{"compound": "orthorhombic PbTi2O5", "space_group": "Pmmn, no. 59", "method": "r2SCAN meta-GGA", "magnetic moment per atom [μ_B/atom]": 0.0}
{"compound": "orthorhombic TaO2F", "space_group": "Pmma, no. 51", "method": "r2SCAN+rVV10", "energy above the lowest-energy combination of other phases [meV per atom]": 13}
{"compound": "tetragonal YAgTe2", "space_group": "P-421m, no. 113", "method": "r2SCAN+rVV10", "D_calc [g/cm^3]": 6.40, "energy above the lowest-energy combination of other phases [meV per atom]": 2, "cohesive energy (E_coh) [eV/atom]": 4.21, "experiment": "density 6.45 g/cm³ (tetragonal, AgGdTe2 type, X-ray)"}
{"compound": "4H-GaSe", "method": "r2SCAN+rVV10", "conduction-band density of states effective mass [mₑ]": 0.40, "effective electron mass m_n* in the direction of lowest mass [mₑ]": 0.28, "maximum directional electron effective mass [mₑ]": 0.32, "interband spacing to the next-higher band at the electron band edge [eV]": 0.52, "valence-band DOS effective mass [mₑ]": 0.74, "minimum eigenvalue of the hole effective-mass tensor [mₑ]": 0.15, "experiment": "GaSe (P63mc): hole mass 1.17 m_e (film, 3 layers, in the basal plane, room-temperature ARPES); GaSe (phase not stated): electron mass 1.6 m_e (along c)"}
{"compound": "NaAlF4", "space_group": "C2", "system": "anion: F", "method": "r2SCAN meta-GGA", "ΔE_hydrolysis (to HF) [eV per H₂O]": 0.45}
{"compound": "cubic MgRh2Sn", "space_group": "Fm-3m, no. 225", "method": "DFT (PBEsol)", "ρ(300 K) for 8 nm × 8 nm wire [μΩ cm]": 39.3}
{"compound": "orthorhombic LaBeC5", "space_group": "Amm2, no. 38", "method": "r2SCAN meta-GGA", "D_calc [g/cm^3]": 4.26, "cohesive energy (E_coh) [eV/atom]": 6.53, "DOS at the Fermi level [per eV per atom]": 0.238}
{"compound": "cubic LaPt", "space_group": "Fm-3m, no. 225", "method": "PBEsol, Reuss's bound at 300 K", "Reuss lower bound on the bulk modulus at T = 300 K from GGA-PBEsol [GPa]": 81.7}
{"compound": "Cd7In2Te10", "space_group": "C2", "method": "r2SCAN+rVV10", "electron effective mass [mₑ]": 0.12}
{"compound": "tetragonal Nb11Pt5", "space_group": "I-42m, no. 121", "method": "r2SCAN, from the Fermi surface", "average plasma frequency ω_p [eV]": 2.16}
{"compound": "hexagonal BiGaO3", "space_group": "P63, no. 173", "method": "r2SCAN meta-GGA", "heat of formation [eV/atom]": -1.6}
{"compound": "rhombohedral Ta(TeO3)2Cl", "space_group": "R-3m, no. 166", "method": "r2SCAN meta-GGA", "electronic part of the relative permittivity (ε_el)": 4.49}
{"compound": "rhombohedral MgCO3", "space_group": "R32, no. 155", "method": "r2SCAN meta-GGA", "remark": "without LO-TO splitting", "highest phonon wavenumber at q = 0 (without LO–TO splitting) [1/cm]": 1428, "experiment": "MgCO3 (R-3c): highest zone-centre phonon 1446 cm⁻¹ (single crystal, Raman)"}
{"compound": "trigonal YZrNbN3", "space_group": "P3m1, no. 156", "method": "r2SCAN+rVV10", "magnetic moment per atom [μ_B/atom]": 0.0}
{"compound": "cubic Mg3GaN", "space_group": "Pm-3m, no. 221", "method": "PBEsol with the coupling to phonons", "electronic specific heat coefficient γ [mJ/(mol K²)]": 4.64}
{"compound": "Au2PbSb", "space_group": "P-6m2", "method": "DFT (PBEsol)", "electrical resistivity anisotropy ratio (max/min)": 1.63, "phonon contribution to the resistivity at T = 300 K along the best-conducting axis [μΩ cm]": 16.34, "ρ(300 K) for 8 nm × 8 nm wire [μΩ cm]": 29.7, "Drude scattering time τ at 300 K [fs]": 7.0, "PBEsol plasma energy [eV]": 6.08, "phonon-limited electrical resistivity at 77 K from the Ziman formula [μΩ cm]": 4.30}